Calculated properties

| formula | space group | expt. | functional | result |
|---|---|---|---|---|
| Eu2SiO4 | #62 | Eu2SiO4 (P21/c): refractive index = 1.886 (at 589 nm, least principal value, 295 K, interference microscopy on immersed wedges), refractive index = 1.893 (at 589 nm, middle principal value, 295 K, interference microscopy on immersed wedges) | r2SCAN shifted to the HSE06 gap | RI at 589 nm (along a) 2.07; refractive index n_b at 589 nm 2.04; refractive index along the c axis at 589 nm 2.04 |
| YBiCr2O6 | R3 | - | r2SCAN+U shifted to the HSE06 gap | n(E ⊥ c) at 589 nm 2.43; refractive index along the c axis at 589 nm 2.38 |
| Al3BC | #194 | - | r2SCAN shifted to the HSE06 gap | n(E ⊥ c) at 589 nm 3.32; refractive index along the c axis at 589 nm 3.98 |
| Sr2YMn2AlO7 | #46 | - | r2SCAN+U shifted to the HSE06 gap | RI at 589 nm (along a) 1.96; refractive index n_b at 589 nm 1.95; refractive index along the c axis at 589 nm 1.93 |
| BiHgTeI | #156 | - | r2SCAN+rVV10 shifted to the HSE06 gap | n(E ⊥ c) at 589 nm 4.14; refractive index along the c axis at 589 nm 4.25 |
| HgHI | #5 | - | r2SCAN+rVV10 shifted to the HSE06 gap | real part of the refractive index at 589 nm with the electric field 20° off the a axis 2.37; refractive index n_b at 589 nm 2.41; refractive index (589 nm, 19° from c) 2.95 |
| BiO(IO3) | #29 | - | r2SCAN+rVV10 shifted to the HSE06 gap | RI at 589 nm (along a) 2.40; refractive index n_b at 589 nm 2.30; refractive index along the c axis at 589 nm 2.39 |
| LiCu3S2 | #72 | - | r2SCAN shifted to the HSE06 gap | RI at 589 nm (along a) 2.55; refractive index n_b at 589 nm 2.58; refractive index along the c axis at 589 nm 2.78 |
| La4PtBr5 | #2 | - | r2SCAN+rVV10 shifted to the HSE06 gap | real part of the refractive index at 589 nm with the electric field 6° off the a axis 1.59; index of refraction at 589 nm almost perpendicular to the ab-plane 1.49; refractive index at 589 nm for light polarized at 8° to b 1.82 |
| Zr2Ni2GaBi | I-42d | - | r2SCAN shifted to the HSE06 gap | n(E ⊥ c) at 589 nm 4.52; refractive index along the c axis at 589 nm 4.84 |
| Ba3Cu2Al2F16 | P21 | - | r2SCAN shifted to the HSE06 gap | real part of the refractive index at 589 nm with the electric field 21° off the a axis 1.47; refractive index n_b at 589 nm 1.48; refractive index (589 nm, 28° from c) 1.48 |
| KNpTaO6 | #74 | - | r2SCAN shifted to the HSE06 gap | RI at 589 nm (along a) 2.09; refractive index n_b at 589 nm 2.09; refractive index along the c axis at 589 nm 2.07 |
| InSBr | #14 | - | r2SCAN+rVV10 shifted to the HSE06 gap | real part of the refractive index at 589 nm with the electric field 4° off the a axis 2.26; index of refraction at 589 nm almost perpendicular to the ab-plane 2.37; refractive index n_b at 589 nm 2.41 |
| Ho2Ti2O5S2 | #139 | - | r2SCAN shifted to the HSE06 gap | n(E ⊥ c) at 589 nm 2.49; refractive index along the c axis at 589 nm 2.56 |
| Rb2Mn3S4 | Ibam | - | r2SCAN+rVV10 shifted to the HSE06 gap | RI at 589 nm (along a) 2.24; refractive index n_b at 589 nm 2.23; refractive index along the c axis at 589 nm 2.12 |
| LaPuNI2Br | #12 | - | r2SCAN+rVV10 shifted to the HSE06 gap | refractive index n_b at 589 nm 2.64; refractive index along the c axis at 589 nm 2.35; n(589 nm) for E ⊥ bc 2.43 |